{"compound": "Al3GaN4", "space_group": "Pm-3m", "system": "+2.25% biaxial strain in the (001) plane, other dimensions held", "method": "GGA-PBEsol", "E_strain [meV/atom]": 14.62, "average of the two in-plane principal stresses (tension taken as positive) [GPa]": 11.60}
{"compound": "ringwoodite (magnesium orthosilicate)", "method": "rigid-ion Morse (force field)", "lowest ω_opt(Γ) (< 0 if imaginary) [cm-1]": 226.2}
{"compound": "TiTaNbCo9", "space_group": "Amm2", "method": "PET-OMat-S (machine-learned potential)", "VRH shear modulus G [GPa]": 109.3, "aggregate Young's modulus Y (VRH) [GPa]": 279.8}
{"compound": "MoGeSi", "space_group": "I4mm", "method": "rSCAN", "density of states within about 0.2 eV of the Fermi energy [states/eV per atom]": 0.097}
{"compound": "TiZr2Ba3O9", "space_group": "P-3m1", "method": "rSCAN", "mean atomic volume [Å³/atom]": 14.1}
{"compound": "NaTl-type GaLi", "system": "on the lattice of LiAl", "method": "GGA-PBEsol", "remark": "doubtful", "density of states within about 0.2 eV of the Fermi energy [states/eV per atom]": 0.162}
{"compound": "lead telluride (PbTe)", "space_group": "Fm-3m", "method": "PET-OMAD-S (machine-learned potential)", "mean atomic volume [Å³/atom]": 33.4, "expt.": "volume = 33.73 Å³/atom (diffraction)"}
{"compound": "ordered W0.75Mo0.25S2", "space_group": "Imm2", "system": "-1% uniaxial strain along [100]", "method": "PBE+D3(BJ)", "lattice parameter a [Å]": 3.121, "cell length b [Å]": 24.26, "unit-cell parameter c [Å]": 5.472, "density [g/cm³]": 7.246, "⟨d_NN⟩ [Å]": 2.400, "d_min(S–first shell) [Å]": 2.396}
{"compound": "1T-platinum disulfide", "space_group": "P-3m1", "method": "rev-vdW-DF2", "lattice parameter a [Å]": 3.587, "unit-cell parameter c [Å]": 4.882, "density [g/cm³]": 7.913, "⟨d_NN⟩ [Å]": 2.404, "d_min(Pt–first shell) [Å]": 2.404, "maximum distance from Pt to its first-shell neighbors [Å]": 2.404, "expt.": "a = 3.543, c = 5.039 Å (Cd(OH)2 type, 293 K, X-ray powder diffraction), density = 7.66 g/cm³ (hexagonal, powder)"}
{"compound": "ordered Hg0.5Zn0.5Te", "space_group": "P-4m2", "method": "PET-OMat-S (machine-learned potential)", "lowest ω_opt(Γ) (< 0 if imaginary) [cm-1]": 31.73}
{"compound": "BiAl2Br", "space_group": "Cm", "method": "r2SCAN+D3(BJ)-ATM", "remark": "doubtful", "conduction-band effective mass [m_e]": 0.31}
{"compound": "Zn3Ge3As4F4", "space_group": "Imm2", "method": "SevenNet-l3i5 (machine-learned potential)", "remark": "doubtful: it relaxed to a cell whose proportions differ from the given one's by over 8%; without LO-TO splitting", "highest-frequency Γ mode without LO–TO splitting [cm-1]": 354}
{"compound": "InSbOF5", "space_group": "C2/m", "system": "+6.75% shear strain between [001] and [010]", "method": "PW91", "calculated smallest valence-to-conduction band gap at the same k-point [eV]": 1.025}
{"compound": "germanium (Ge)", "space_group": "Ia-3", "method": "GFN1-xTB (tight binding)", "mean atomic volume [Å³/atom]": 22.6, "expt.": "Ge (Fd-3m): volume = 22.64 Å³/atom (298 K, diffraction)"}
{"compound": "MoNbHf2N4", "space_group": "P3m1", "system": "+1.6% biaxial strain in the (0001) plane", "method": "GGA-PBE", "density of states within about 0.2 eV of the Fermi energy [states/eV per atom]": 0.535, "E_strain [meV/atom]": 7.709, "average of the two in-plane principal stresses (tension taken as positive) [GPa]": 6.420}
{"compound": "B2NP", "space_group": "R3m", "system": "+2% biaxial strain in the (0001) plane", "method": "LDA", "E_strain [meV/atom]": 11.02, "average of the two in-plane principal stresses (tension taken as positive) [GPa]": 10.13}
{"compound": "ordered Mg0.75Cd0.25O", "space_group": "P2/m", "system": "on the lattice of Mg3ZnO4", "method": "LDA", "calculated bandgap energy [eV]": 1.98}
{"compound": "Al3PAs2", "space_group": "P3m1", "method": "PBE+D3(BJ)", "conduction-band effective mass [m_e]": 0.33}
{"compound": "ordered Ga1.5Al0.5O3", "space_group": "R3", "system": "+3.6% uniaxial strain along [11-20], other dimensions held", "method": "GFN1-xTB (tight binding)", "E_strain [meV/atom]": 8.508, "tension-positive uniaxial stress [GPa]": 6.816}
{"compound": "Al5Cu3Co", "space_group": "P2/m", "method": "r²SCAN", "density of states within about 0.2 eV of the Fermi energy [states/eV per atom]": 0.313, "spin polarization near the Fermi level [%]": -16.24, "largest local magnetic moment (spin contribution) [Bohr magnetons]": 1.646}
{"compound": "Zn3Si2GeN6", "space_group": "P31m", "system": "-0.8% uniaxial strain along [11-20]", "method": "PET-OMat-S (machine-learned potential)", "E_strain [meV/atom]": 0.539, "tension-positive uniaxial stress [GPa]": -1.909}
{"compound": "ordered Sn0.5Ge0.5Se", "space_group": "Cm", "method": "rSCAN", "mean atomic volume [Å³/atom]": 25.8}
{"compound": "MnBaNaF6", "space_group": "Cc", "method": "PBE+U", "magnetic moment per atom [μ_B/atom]": 0.44}
{"compound": "galena (lead sulfide)", "system": "started as rocksalt", "method": "GGA-PBEsol", "Poisson's ratio (Hill)": 0.268, "polycrystalline longitudinal elastic wave velocity v_l [km/s]": 3.683, "aggregate shear-wave velocity V_S [km/s]": 2.075, "Debye temperature from elastic constants [K]": 232.8, "expt.": "Poisson's ratio = 0.28 (300 K, ultrasonic pulse-echo), longitudinal speed of sound = 3.75 km/s (298 K), transverse speed of sound = 2.049 km/s (295 K, Voigt-Reuss-Hill average of measured elastic constants), Debye temperature = 228 K"}